Cd2SSe (P3m1, trigonal), 33% unlike-species pairs, P3m1 ordering / GGA-PBEsol / volume 26.5 Å³ per atom
GaAl2PAs2 (P3m1, trigonal), P = 2 GPa / SevenNet-0+D3(BJ) (machine-learned potential) / volume 21.4 Å³ per atom
Pd2Ni2SiGe3 (Pm, monoclinic), uniaxial strain ∥ [100]: +3% / r²SCAN / volume 14.5 Å³ per atom
fcc tin, uniaxial strain ∥ [111]: -2.4% / GGA-PBEsol (remark: doubtful: the k-mesh, or the interpolation on it, may be too coarse) / volume 26.6 Å³ per atom [experimental value: unstrained Sn (I41/amd): volume = 27.06 Å³/atom (298 K, diffraction)]
CdGeO3 (cadmium metagermanate) (R-3c, rhombohedral) / r²SCAN / volume 10.4 Å³ per atom [experimental value: CdGeO3 (C2/c): volume = 12.98 Å³/atom (diffraction)]
HfPtSe4 (P2/m) / rev-vdW-DF2 / volume 23.7 Å³ per atom
rutile TiO2 (P42/mnm), +3.6% biaxial strain in the (001) plane / SevenNet-0 (machine-learned potential) / volume 11.2 Å³ per atom [experimental value: unstrained TiO2 (P42/mnm): volume = 10.41 Å³/atom (diffraction)]
Cd3STe2 (I-4m2), +1% biaxial strain in the (100) plane / r²SCAN / volume 32.1 Å³ per atom
MgO (magnesia), uniaxial strain ∥ [110]: -0.75% / CHGNet 0.3.0 (machine-learned potential) / volume 9.6 Å³ per atom [experimental value: unstrained MgO (Fm-3m): volume = 9.34 Å³/atom (296 K, diffraction)]
BaSnHf2O6 (Amm2, orthorhombic) / GGA-PBE / volume 14.8 Å³ per atom
Mn3Fe2RuAs3 (Amm2, orthorhombic) / PET-OMat-S (machine-learned potential) / volume 13.6 Å³ per atom
Ga2AlN3 (P63mc), -2% biaxial strain in the (10-10) plane / MACE-MPA-0 (machine-learned potential) / volume 11.0 Å³ per atom
coesite (silicon dioxide), -1.5% equibiaxial strain in (001) / Vashishta (force field) / volume 11.5 Å³ per atom [experimental value: unstrained SiO2 (C2/c): volume = 11.39 Å³/atom (diffraction)]
GaBPAs (R3m, rhombohedral) / DFT-LDA / volume 16.4 Å³ per atom
NaLiTa2S6 (R3, rhombohedral) / GGA-PBEsol / volume 19.8 Å³ per atom
RbIn3Se2 (P6/mmm, hexagonal) / r²SCAN / volume 29.4 Å³ per atom
HfSiO4 (Cmmm), -1.2% biaxial strain in the (100) plane / PET-MAD-S 1.6 (machine-learned potential) / volume 9.9 Å³ per atom [experimental value: unstrained HfSiO4 (I41/amd): volume = 10.73 Å³/atom (diffraction)]
Mg2CdZn3O6 (R3, rhombohedral), uniaxial strain ∥ [0001]: +1.2% / PET-OMat-S (machine-learned potential) / volume 13.1 Å³ per atom
Rb2RuF6 (P-3m1, trigonal) / GGA-PBE / volume 17.6 Å³ per atom
Sc2PtPd (Fm-3m, cubic) / PET-OMAD-S (machine-learned potential) / volume 17.3 Å³ per atom
SnGe2Te3 (Cm), -2% biaxial strain in the (100) plane / PET-OMat-S (machine-learned potential) / volume 29.3 Å³ per atom
V2SiGe (Pmmm, orthorhombic) / GGA-PBEsol / volume 13.3 Å³ per atom
Fe (iron) (I4/mmm, tetragonal) / CHGNet 0.3.0 (machine-learned potential) / volume 10.7 Å³ per atom [experimental value: Fe (Im-3m): volume = 11.64 Å³/atom (10 K, diffraction)]
Zr3Si3N8 (C2, monoclinic), P = 12 GPa / GGA-PBEsol / volume 11.0 Å³ per atom